First-principles data

CuFe (space group P4/mmm), (110) face, slab thickness = 3.5 Å by RPBE -> N(E) within ~0.2 eV of E$_{F}$ 1.066 states/eV per atom, DOS spin polarization near E$_{F}$ -74.15 %, maximum local spin moment 2.712 μ_B
Ti$_{2}$ZrN$_{3}$ (space group P$\bar{3}$m1) by r2SCAN meta-GGA -> a-axis lattice constant 3.086 Å, c 7.552 Å
ordered In$_{0.25}$Ga$_{0.25}$Al$_{0.5}$N (space group P$\bar{4}$2m), Pb-on-Ga substitution (Pb$_\text{Ga}$), sublattice concentration 1/4 by r2SCAN meta-GGA -> net spin magnetic moment per cell 0.925 μ_B, maximum local spin moment 0.140 μ_B
MnSe$_{2}$O$_{6}$ (space group P2$_{1}$/c) by LDA+U -> maximum local spin moment 2.999 μ_B
beta-Ge3N4 (space group P63/m), C substituting for N (site 2 of 2), 1 in 16 by mBJ -> net spin magnetic moment per cell 1 μ_B, maximum local spin moment 0.439 μ_B
ordered In$_{0.5}$Ga$_{0.5}$S (space group R3m), sheet, 1 monolayer by PBE+D3(BJ) (remark: doubtful) -> valence band maximum below the vacuum level 6.2 eV
ordered InSb$_{0.5}$As$_{0.5}$ (space group P$\bar{4}$m2) by DFT-LDA -> volume per atom 31 Å³/atom
CSi$_{5}$ (space group C2/m) by DFT (PBEsol) -> formation energy from the elements 0.3 eV atom⁻¹
Zn$_{3}$Hg$_{2}$MgS$_{6}$ (space group Cm), Ga-on-Zn substitution (Ga$_\text{Zn}$) (site 3 of 3), sublattice concentration 1/6 by MACE-MPA-0 (machine-learned potential) -> energy of substitution 0.3 eV
GaSe, sheet by r2SCAN meta-GGA -> electron affinity χ 3.6 eV
Ni2GeSi (space group P21/m) by PET-OMat-S (machine-learned potential) (remark: without LO-TO splitting) -> highest-frequency Γ mode without LO–TO splitting 374 cm⁻¹
Na$_{6}$SbBi (space group P$\bar{6}$m2), (11$\bar{2}$0) face, slab thickness = 8.0 Å by DFT (PBEsol) -> E$_{surf}$ 0.4 J/m2
AuCuAl4 (space group Cmme), Cd substituting for Al (next to 11 Al and 4 Cu), 12.5% Cd by DFT (PBEsol) -> N(E) within ~0.4 eV of E$_{F}$ 0.385 states/eV per atom
AlGaNP (space group P3m1) by PET-MAD-S 1.6 (machine-learned potential) -> formation energy from the elements -0.6 eV atom⁻¹
Na2Au (space group I4/mcm) by DFT (PBE) -> volume per atom 26 Å³/atom [measured: volume = 25.31 Å³/atom (diffraction)]
ordered W$_{0.5}$Mo$_{0.5}$S$_{1.5}$Se$_{0.5}$ (space group Pm), sheet, 2L by HSE06@PBE (remark: doubtful) -> valence band maximum below the vacuum level 5.7 eV
AlBN2, sheet by DFT (PBE) -> valence band maximum below the vacuum level 5.3 eV
SnSSe, neutral Se vacancy defect (Vac$_\text{Se}$) in a sheet, 36 atoms per supercell by DFT (PBEsol) -> workfunction 5.0 eV
ordered Cd$_{0.75}$Zn$_{0.25}$Se (space group Cm) by DFT (PBEsol) -> v$_{t}$ (polycrystal) 1.773 km/s, Debye temperature Θ$_{D}$ from the average sound velocity 198.6 K
Y2TaNbO8 (space group Immm) by AM05 -> formation energy from the elements -3.2 eV atom⁻¹
Sb$_{2}$Te$_{3}$ (space group R$\bar{3}$m), sheet, 3L by r2SCAN meta-GGA -> electron affinity χ 4.2 eV
LaNaTe$_{2}$ (space group R$\bar{3}$m), (10$\bar{1}$0) face, slab thickness = 7.9 Å by SCAN (remark: doubtful: it includes the strain energy of another functional's geometry) -> E$_{surf}$ 0.7 J/m2
MgSnPbBr6 (space group P312) by DFT (PBEsol) -> formation energy from the elements -1.1 eV atom⁻¹
Cu$_{3}$Ni$_{2}$ (space group C2/m) by EAM (force field) (remark: without LO-TO splitting) -> highest-frequency Γ mode without LO–TO splitting 254 cm⁻¹